formula, symmetry, expt., method, spin magnetization [T]
Sr2Cu3O4Br2, "I4/mmm, No. 139", -, r2SCAN with spin–orbit coupling, 0.06
CoNiIrGa, "F-43m, No. 216", -, r2SCAN with spin–orbit coupling, 0.60
CoPt7, Fm-3m, -, r2SCAN with spin–orbit coupling, 0.40
MnAg2Zn4, "Cmmm, No. 65", -, r2SCAN with spin–orbit coupling, 0.41
InCr4S8, "F-43m, No. 216", -, r2SCAN with spin–orbit coupling, 0.50
EuMgH4, Cmc21, -, r2SCAN with spin–orbit coupling, 1.16
VCo3, "Pm-3m, No. 221", -, r2SCAN with spin–orbit coupling, 0.50
La2FeCo, "R3m, No. 160", -, r2SCAN with spin–orbit coupling, 0.38
YTiCo4, "F-43m, No. 216", -, r2SCAN with spin–orbit coupling, 0.49
Ta2Fe21B6, "Fm-3m, No. 225", -, r2SCAN with spin–orbit coupling, 1.78
MnV4Se8, "F-43m, No. 216", -, r2SCAN with spin–orbit coupling, 0.46
Ba3GdInS6, "R-3c, No. 167", -, r2SCAN with spin–orbit coupling, 0.28
Cs2MgVF6, Fm-3m, -, r2SCAN with spin–orbit coupling, 0.23
spinel ZnCr2S4, Fd-3m, "saturation moment per atom = 0.8571 μB (single crystal, in a saturating field, 1.5 K, pulsed-field magnetisation)", r2SCAN with spin–orbit coupling, 0.56
Mn3Ni12Si, "P4/mmm, No. 123", -, r2SCAN with spin–orbit coupling, 1.15
santarosaite (copper metaborate), -, -, r2SCAN with spin–orbit coupling, 0.13
TiFe4Al8, "I4/mmm, No. 139", -, r2SCAN with spin–orbit coupling, 0.38
MnIrZnGa, F-43m, -, r2SCAN with spin–orbit coupling, 0.80
Mn3Cr3S8, "R-3m, No. 166", -, r2SCAN with spin–orbit coupling, 0.58
MnInCr4S8, "F-43m, No. 216", -, r2SCAN with spin–orbit coupling, 0.34
TiWFe4, F-43m, -, r2SCAN with spin–orbit coupling, 1.33
TiVPtZn, "F-43m, No. 216", -, r2SCAN with spin–orbit coupling, 0.60
Fe3Ir, Fm-3m, -, r2SCAN with spin–orbit coupling, 2.19
ScHfCoCu, "F-43m, No. 216", -, r2SCAN with spin–orbit coupling, 0.09